Compound  Space group  System  measured  Theory  Remark  Result
Al1 B3 N4  Imm2, No. 44  -  -  PBE+D3(BJ)  -  mean electron effective mass 0.66 m_e
Ge1 Hf1 Si1 V1  Cm, No. 8  -  -  PBEsol  -  density of states within about 0.4 eV of the Fermi level 0.726 states/eV per atom
TiRu  R-3m  -  -  PBEsol  -  density 8.505 g/cm³; mean distance to the nearest neighbour 2.599 Å; lattice constant a 2.910 Å; lattice constant c 11.90 Å; mean distance from the Ti site to its 12 nearest neighbours 2.754 Å
N2 Si1 Zn1  R3m, No. 160  +1.6% (0001) biaxial strain  -  PBE+D3(BJ)  -  volume 10.8 Å³/atom
NiAs-type TiS  -  -  formation enthalpy -269.8 kJ/mol (thermochemical tables of Kubaschewski et al.)  PBEsol  -  formation energy -1.59 eV/atom
Ni1 O1  P42/mmc, No. 131  -  Ni1 O1 (Fm-3m): volume 9.11 Å³/atom (diffraction)  SevenNet-l3i5 (machine-learned potential)  -  volume 11.4 Å³/atom
L12 PtNi3  -  -  -  SevenNet-l3i5 (machine-learned potential)  -  shear modulus (Hill average) 76.64 GPa; Young's modulus (Hill average) 205.2 GPa; elastic constant C11 279.5 GPa; elastic constant C12 178.8 GPa; elastic constant C44 101.6 GPa; Poisson's ratio (Hill average) 0.339
YAl3N4  P3m1  -  -  PBE  -  theoretical smallest direct gap 2.646 eV
Pt1 S1 Se3 V1  P3m1, No. 156  under biaxial strain of +1.6% in the (0001) plane, other dimensions fixed  -  PBE+D3(BJ)  -  mean distance to the nearest neighbour 2.487 Å; shortest distance from Pt to its first shell of neighbours 2.416 Å; longest distance from Pt to its first shell of neighbours 2.489 Å
KLaZr2O6  Pmma  -1.5% biaxial strain in the (001) plane  -  PBE  -  volume 13.9 Å³/atom
As2 S3  C2/m, No. 12  in the unit cell of As2Se3  -  PET-MAD-S 1.6+D3(BJ) (machine-learned potential)  -  lowest optical phonon at the zone centre (negative if imaginary) 16.22 cm⁻¹
C5 Ge5 Si6  Cm, No. 8  -  -  r2SCAN  doubtful: it includes the strain energy of another functional's geometry  formation energy 0.46 eV/atom
Al1 Li1 O2  I41/amd, No. 141  -  -  PBEsol  -  hole mass (harmonic mean over directions) 1.333 m_e
Al1 As1 In2 P2  Imm2, No. 44  -3% strain along the [010] axis, no transverse cell relaxation  -  MACE-MPA-0 (machine-learned potential)  -  energy relative to the unstrained cell 9.117 meV/atom; uniaxial stress, positive in tension -3.912 GPa
Al4 As1 P3  P-43m, No. 215  -  -  PBE+D3(BJ)  -  elastic constant C44 61.43 GPa; Poisson's ratio (Hill average) 0.262; Vickers hardness (empirical estimate) 7.113 GPa; longitudinal speed of sound in a polycrystal 7.302 km/s; transverse speed of sound in a polycrystal 4.146 km/s; elastic Debye temperature 498.3 K
Ni1 Pd1  Pm-3m, No. 221  -  -  PBE  -  density 10.29 g/cm³; mean distance to the nearest neighbour 2.586 Å; lattice constant a 2.986 Å; shortest distance from Pd to another atom 2.586 Å
MoVSe4  P-6m2  -  -  PBE  -  largest spin moment on one atom 1.209 μB
Al3P2As  Imm2  -  -  PBEsol  doubtful  mean electron effective mass 0.31 m_e
B1 P2 Sb1  P3m1, No. 156  at p = 4.5 GPa  -  LDA  -  density of states within about 0.4 eV of the Fermi level 0.296 states/eV per atom
Hf3 O8 Zr1  Amm2, No. 38  -  -  PBE  -  mean electron effective mass 0.93 m_e
Ni7 Pd1  P2/m, No. 10  +3% (001) biaxial strain  -  LDA  -  density of states within about 0.2 eV of the Fermi level 1.753 states/eV per atom; spin polarisation near the Fermi level -79.77 %; largest spin moment on one atom 0.667 μB
C1 Cr3 Ge3 Ni2  P63/mcm, No. 193  -  -  PBE  -  volume 11.8 Å³/atom
N8 Si3 Zr3  R-3m, No. 166  [11-20] axis strained uniaxially by +1%  -  PBEsol  -  mean electron effective mass 0.50 m_e
Ga1 Ge2 S5 Sb1  -  free-standing 2D crystal  -  r2SCAN  -  hole mass (harmonic mean over directions) 0.576 m_e
MgZnO2  P3m1  P3m1 order with 33% unlike pairs  -  SevenNet-l3i5 (machine-learned potential)  -  volume 12.3 Å³/atom
Hf1 Mo2 Nb1 S8  P-6m2, No. 187  -  -  LDA  doubtful: it includes the strain energy of another functional's geometry  formation energy -1.18 eV/atom
Ba3 Ir1 Ni1 O6  R-3c, No. 167  -  -  PBE+U  -  largest spin moment on one atom 1.760 μB
wurtzite GaN  -  [0001] axis strained uniaxially by -2%  -  PBE  -  energy relative to the unstrained cell 4.907 meV/atom; uniaxial stress, positive in tension -6.641 GPa
LiCH3O3  Pna21, No. 33  -  -  r2SCAN+D3(BJ)  -  theoretical smallest direct gap 5.890 eV
elpasolite Cs2LiYCl6  Fm-3m  -2.4% uniaxial strain along [001]  unstrained Cs2LiYCl6 (Fm-3m): volume 28.82 Å³/atom (diffraction)  LDA  -  volume 25.7 Å³/atom
Pt2AgCu3  Pm  -  -  MACE-MPA-0 (machine-learned potential)  -  formation energy -0.06 eV/atom
Bi2 Gd1 I1 O4  P4/mmm, No. 123  at p = 2 GPa  -  PBEsol  -  largest spin moment on one atom 6.775 μB